Simulation summary

1. Zn₂AgMg in Fm-3m, cubic, pressurized to 8 GPa: PW91 calculated band gap 0.00 eV
2. zirconium dioxide (ZrO₂) in P4₂/nmc, tetragonal, +1.5% (001) biaxial strain: RPBE calculated band gap 3.74 eV; vs lab value: unstrained ZrO2 (tetragonal, P42/nmc): band gap 5.8 eV
3. Pd₂TeSeS₂ in P2₁, monoclinic: r2SCAN calculated band gap 0.00 eV
4. InF3 in R-3c, started as R32: PBEsol calculated band gap 4.19 eV; vs lab value: band gap 8.2 eV
5. PdPtIr₂Si₄ in Pm, monoclinic: LDA calculated band gap 0.00 eV
6. InSbSe3 in R3m, +1.5% biaxial strain in the (0001) plane: GW (G0W0 from PBE) calculated band gap 0.72 eV; vs lab value: unstrained InSbSe3 (α, orthorhombic): band gap 1.1 eV
7. YGaAl2N4 in P-42m, +1% uniaxial strain along [001], other dimensions held: PBEsol calculated band gap 1.76 eV
8. AlGa₂Sb₃ in P3m1, trigonal, +1% (10-10) biaxial strain: r2SCAN calculated band gap 0.50 eV
9. BiSbSeTe₂, 2D form: PBE0@PBE (remark: doubtful: the step to a band edge, which was taken from another method's bands, may not hold here) calculated band gap 1.63 eV
10. In3AlN4 in Pm: PBE0@PBE calculated band gap 1.98 eV
11. CsCl-type ruthenium aluminide, uniaxially strained by +1.6% along [001]: PBEsol calculated band gap 0.00 eV; vs lab value: unstrained RuAl (Pm-3m): band gap 0 eV (metallic, no gap)
12. Na2WO4 in Fd-3m, at 5 GPa: HSE06@PBE calculated band gap 6.78 eV